We ran BLYP on rhombohedral YFe3 (R-3m) and found that its Y spin magnetic moment m_s is 0.29 μ_B and its Fe spin magnetic moment m_s is 2.28 μ_B. Experiment gives it an ordered moment of 1.77 μB (polycrystal, for Fe, 2 K, mean over Fe sites).
We ran HSE06 hybrid DFT on tetragonal Y2Fe14B (P42/mnm) and found that its Y spin magnetic moment m_s is 0.51 μ_B, its Fe spin magnetic moment m_s is 3.17 μ_B and its B spin magnetic moment m_s is 0.33 μ_B. Measurements on it find an ordered moment of 2.71 μB (for Fe, 20 K, 4e site, neutron diffraction).
When hcp Y (P63/mmc) is calculated with r2SCANh, the Y spin magnetic moment m_s is 0.44 μ_B.